[anisotropic Eliashberg theory in r2SCAN] BaCoRuP2 (I-4m2, no. 119): superconducting temperature by anisotropic Eliashberg theory in r2SCAN, with any correction for spin-orbit coupling = 0.0 K
[DFT-r2SCAN] tristrontium tungstate (Fm-3m, no. 225): volume = 15 Å³ per atom
[r2SCAN+rVV10] Hf2Fe7 (C2/m): largest atomic moment = 2.69 μB, magnetisation = 1.49 T, size of the spin polarisation at Fermi level = 12 %, lead of parallel spins over the best other order = 79 meV per magnetic atom
[DFT-r2SCAN] K4LiNb5O15 (Pm), (10-5) surface (remark: may be polar): surface energy = 0.7 J/m²
[rev-vdW-DF2] ilmenite-type sodium niobium oxide (R-3, no. 148): volume = 13 Å³ per atom; vs expt.: volume 12.83 Å³/atom (diffraction)
[r2SCAN+rVV10] Zn3BeTe4 (I-42m, no. 121): volume = 27 Å³ per atom
[r2SCAN+rVV10] Ag2CdSiS4 (Pc), (230) surface (remark: perhaps lowered by a distortion): surface energy = 0.5 J/m²
[DFT-HSE06] MgCd2O3 (Cmcm, no. 63): computed least direct gap = 2.53 eV, computed band gap with spin-orbit coupling = 1.69 eV, density = 5.91 g/cm³, energy above competing phases = 60 meV/atom
[r2SCAN+rVV10] Cd2SiS4 (I-4), (001) surface: surface energy = 0.6 J/m²
[DFT-r2SCAN] Zr2Co2Ga (Immm): magnetic moment = 0.3 μB per atom
[r2SCAN+rVV10] Cd2ZnS3 (Cc, no. 9): lattice thermal conductivity along a at 300 K by the Boltzmann equation in r2SCAN = 7.59 W/(m K), lattice thermal conductivity along b at 300 K by the Boltzmann equation in r2SCAN = 6.68 W/(m K), lattice thermal conductivity along c at 300 K by the Boltzmann equation in r2SCAN = 7.26 W/(m K), free path beyond which half of the heat is carried at 300 K by the Boltzmann equation in r2SCAN = 143.7 nm, mean lattice thermal conductivity with one isotope of each element at 300 K by the Boltzmann equation in r2SCAN = 7.41 W/(m K), share of the heat-carrying phonons' scattering that is by four-phonon collisions at 300 K by the Boltzmann equation in r2SCAN = 23.3 %
[r2SCAN+rVV10] Y7Pt2Se2 (Imm2, no. 44): density = 6.99 g/cm³, energy above competing phases = 13 meV/atom, cohesive energy = 5.64 eV/atom, states at Fermi level = 0.71 per eV per atom
[Boltzmann equation in r2SCAN+rVV10, with Ag's mass set to 63.5] AgMgInTe3 (Cm, no. 8), temperature: 300, mass of: Ag, mass: 63.5: share of the lattice thermal conductivity that is tunnelling between modes at 300 K by the Boltzmann equation in r2SCAN, with one element's mass changed = 2.58 %, share of the heat-carrying phonons' scattering that is by four-phonon collisions at 300 K by the Boltzmann equation in r2SCAN, with one element's mass changed = 32.3 %, free path beyond which half of the heat is carried at 300 K by the Boltzmann equation in r2SCAN, with one element's mass changed = 45.8 nm, lattice thermal conductivity along a at 300 K by the Boltzmann equation in r2SCAN, with one element's mass changed = 2.06 W/(m K), lattice thermal conductivity along b at 300 K by the Boltzmann equation in r2SCAN, with one element's mass changed = 2.51 W/(m K), lattice thermal conductivity along c at 300 K by the Boltzmann equation in r2SCAN, with one element's mass changed = 1.91 W/(m K)
[r2SCANh] CdIn2SnAs4 (I-42m, no. 121): computed band gap = 0.4 eV
[DFT-r2SCAN] Li8CaCd4 (I4/mmm, no. 139): bulk modulus = 26 GPa
[full matrix elements in PBEsol, on HSE06's bands] cadmium germanium phosphide chalcopyrite: hole mobility from full matrix elements = 550 cm²/(V s)
[r2SCAN+rVV10] calcium bismuth tantalate(100) surface (Cmc21, no. 36): surface energy = 1.1 J/m²
[DFT-r2SCAN] Zr2CO (R-3m): resistivity at 300 K of a square wire 8 nm wide in r2SCAN, with any correction for spin-orbit coupling = 23.2 μΩ cm, Drude lifetime of the electrons at 300 K in r2SCAN, with any correction for spin-orbit coupling = 8.5 fs, phonon-limited resistivity at 77 K by Ziman's formula in r2SCAN, with any correction for spin-orbit coupling = 1.42 μΩ cm, plasma energy in r2SCAN, with any correction for spin-orbit coupling = 5.85 eV, rise of the phonon-limited resistivity with temperature at 300 K in r2SCAN, with any correction for spin-orbit coupling = 0.424 % per K, ratio of the highest to the lowest resistivity by direction in r2SCAN, with any correction for spin-orbit coupling = 3.36
[DFT-PBEsol] Zr2SnN(20-21) surface (P63/mmc, no. 194): surface energy = 1.5 J/m²
[DD-r2SCANH with spin-orbit coupling] Sr9Cu2Zn4O14 (C2/m): computed band gap = 4.6 eV
[DFT-r2SCAN] LiEuSn (P-6m2): share of the positive part of the expansion at 300 K that modes with a negative Grüneisen parameter cancel, by r2SCAN = 1 %, mean linear thermal expansion at 300 K in the full quasi-harmonic approximation by r2SCAN = 18.8 10⁻⁶/K, product of Young's modulus and the square of r2SCAN's mean linear expansion at 300 K = 20.3 J/(m³ K²)
[r2SCAN+U] KNiIO6 (P312): share of the heat-carrying phonons' scattering that is by four-phonon collisions at 300 K by the Boltzmann equation in r2SCAN+U = 10.5 %, share of the lattice thermal conductivity in r2SCAN+U at 300 K that is left in grains of 50 nm = 60.7 %
[DFT-r2SCAN] LuCoGe (Pnma, no. 62): volume = 17 Å³ per atom
[DFT-r2SCAN] HfCo3B2 (P6/mmm, no. 191): shear modulus = 176 GPa, Young's modulus = 434 GPa